{"compound": "SbTeI (antimony telluroiodide)", "space_group": "C2/m, monoclinic", "system": "temperature: 300", "method": "r²SCAN+rVV10", "κ_L along c at 300 K (r2SCAN-BTE) [W/mK]": 0.70}
{"compound": "Mg3InGaTe4", "space_group": "I-4m2", "method": "r²SCAN+rVV10", "volume [Å³/atom]": 33.1}
{"compound": "Cs4CuTa3F22", "space_group": "P-1, triclinic", "method": "r²SCAN+rVV10", "volume [Å³/atom]": 17.9}
{"compound": "CaTaNbO4", "space_group": "Pma2, orthorhombic", "system": "temperature: 300, mass of: Nb, mass: 181.0", "method": "Boltzmann equation in PET-MAD, on a structure that the potential relaxed and DFT didn't, with Nb's mass set to 181", "κ_C/(κ_P + κ_C) at T = 300 K (MLIP-based phonon BTE, mass substitution on one element) [%]": 1.16, "four-phonon scattering fraction for heat-carrying phonons at 300 K (BTE, MLIP, one element's mass changed) [%]": 3.7, "κ-weighted median phonon MFP at 300 K with mass substitution on one element (Boltzmann transport, ML force field) [nm]": 98.4, "κ_lat(300 K) along the a axis from the BTE with MLIP force constants and mass substitution on one element [W/mK]": 37.05, "BTE-calculated LTC along the b axis at 300 K using a machine-learned force field with one element assigned a different mass [W/mK]": 11.09, "MLIP-based κ_ph parallel to c at 300 K from the Peierls–Boltzmann equation, with one element assigned a different atomic mass [W/mK]": 39.01}
{"compound": "W5B4C3", "space_group": "R3m, rhombohedral", "method": "r2SCAN meta-GGA", "theoretical E_g [eV]": 0.00}
{"compound": "KNaSrHgSbAs", "space_group": "Pmc2_1, orthorhombic", "method": "r²SCAN+rVV10", "volume [Å³/atom]": 28.6}
{"compound": "Sn4Se3S", "space_group": "Pm, monoclinic", "method": "r²SCAN+rVV10", "theoretical E_g [eV]": 0.83, "experiment": "Sn4Se3S (alloy, Pnma): band gap 0.94 eV (300 K)"}
{"compound": "Li6BeO4", "space_group": "P6_3mc, hexagonal", "method": "r2SCAN meta-GGA", "bulk modulus K [GPa]": 98}